Simulation summary

MnPSe₃ (manganese selenophosphate) (C2/m, no. 12) by rev-vdW-DF2 => calculated min. direct gap 0.677 eV; vs measured: MnPSe3 (R-3): band gap = 2.29 eV (295 K, optical transmission)
GaAl₃PSbAs₂ (Amm2, no. 38), +2.4% (001) biaxial strain by HSE06@PBE => calculated min. direct gap 1.245 eV
SnTiS₄ (P3̄m1, no. 164) by GW (G0W0 from PBE) => calculated min. direct gap 1.602 eV
CuCrOS (Pm, no. 6) by PBEsol => calculated min. direct gap 0.510 eV
Sn₄S₅Se₃, isolated sheet by HSE06 => calculated min. direct gap 1.772 eV
InGaAlP₃ (Cm, no. 8), under 1 GPa by PBEsol => calculated min. direct gap 1.473 eV
BaMg₂Bi₂ (P3̄m1, no. 164), [0001] axis strained uniaxially by +1.2% by GW (G0W0 from LDA) => calculated min. direct gap 1.170 eV
Sn₂GeSiO₈ (P2/m, no. 10), +2.25% (001) biaxial strain by HSE06@PBE => calculated min. direct gap 2.620 eV
CaAl2HfO6 (Imm2), at 9 GPa by HSE06@PBE => calculated min. direct gap 6.065 eV
InSbSe₂Te (R3m, no. 160) by HSE06 (remark: doubtful: the step to a band edge, which was taken from another method's bands, may not hold here) => calculated min. direct gap 0.570 eV
orthorhombic indium(II) sulfide by HSE06@PBE => calculated min. direct gap 2.286 eV; vs measured: smallest direct gap = 2.58 eV (orthorhombic, single crystal, 10 K, optical absorption)
LuAlO₃ (lutetium orthoaluminate) (Imma, no. 74), strained +1.5% in shear between [100] and [010] by r2SCAN => calculated min. direct gap 5.187 eV
WMoTe₄, isolated sheet by PBEsol => calculated min. direct gap 1.056 eV
K₂CrO₄ (potassium chromate(VI)) (Cmcm, no. 63) by HSEsol => calculated min. direct gap 4.573 eV
As₂O₅ (diarsenic pentoxide) (Fdd2, no. 43), +1.2% (100) biaxial strain by PBEsol => calculated min. direct gap 2.179 eV
Pb₂HfTiO₆ (Pmm2, no. 25) by PBEsol => calculated min. direct gap 2.328 eV